Computed values

PbZnTe2 (I4/mcm) / HSEsol / calculated smallest valence-to-conduction band gap at the same k-point: 0.369 eV
GaAl₂N₃ (gallium aluminum nitride) (P-3m1), biaxially strained by +3.6% in the (10-10) plane / HSE06@PBE / calculated smallest valence-to-conduction band gap at the same k-point: 4.650 eV; vs experimental value: GaAl2N3 (alloy, P63mc): band gap 4.87 eV (film, optical transmittance and reflectance)
Si2CO6 (C222) / HSE06@PBE / calculated smallest valence-to-conduction band gap at the same k-point: 8.036 eV
GaBNP (P-6m2), +1% equibiaxial strain in (0001), other strain components zero / HSE06@PBE / calculated smallest valence-to-conduction band gap at the same k-point: 1.381 eV
SrYGaO₄ (strontium yttrium gallium oxide) (I4mm) / HSE06@PBE / calculated smallest valence-to-conduction band gap at the same k-point: 5.666 eV
ordered Cd₀.₂Zn₀.₈S (P3m1) / GGA-PBEsol / calculated smallest valence-to-conduction band gap at the same k-point: 1.414 eV; vs experimental value: Cd0.2Zn0.8S (alloy, F-43m): band gap 3.25 eV (film, 190 nm, optical absorption)
Hf2N2O (Cmc21) / GGA-PBEsol / calculated smallest valence-to-conduction band gap at the same k-point: 3.358 eV
Ca3GeSe4 (Pmmm) / HSE06@PBE / calculated smallest valence-to-conduction band gap at the same k-point: 1.970 eV
HfZrO4 (P4/nbm) / GGA-PBEsol / calculated smallest valence-to-conduction band gap at the same k-point: 3.834 eV
ordered Mg₀.₅Zn₀.₅Se (P3m1), [1-100] axis strained uniaxially by +1% / HSE06+SOC / calculated smallest valence-to-conduction band gap at the same k-point: 2.461 eV
SnGe3Si2N8 (Pm) / GGA-PBEsol / calculated smallest valence-to-conduction band gap at the same k-point: 2.150 eV
MgCdZn₄S₆ (magnesium cadmium zinc sulfide) (R3m), biaxially strained by +0.5% in the (11-20) plane / LDA / calculated smallest valence-to-conduction band gap at the same k-point: 1.563 eV
K₃Au₃Sb₂ (potassium gold antimonide) (R-3m), [0001] axis strained uniaxially by +1.5% / WC / calculated smallest valence-to-conduction band gap at the same k-point: 1.136 eV
PbSiC2 (P3m1), -1.5% biaxial strain in the (10-10) plane, other dimensions held / HSE06@PBE / calculated smallest valence-to-conduction band gap at the same k-point: 1.580 eV
germanium disulfide (GeS₂) (Ibam), biaxially strained by -1.2% in the (001) plane / SCAN / calculated smallest valence-to-conduction band gap at the same k-point: 2.288 eV
AsAlO3 (R3m), at 4.5 GPa / HSE06@PBE / calculated smallest valence-to-conduction band gap at the same k-point: 5.677 eV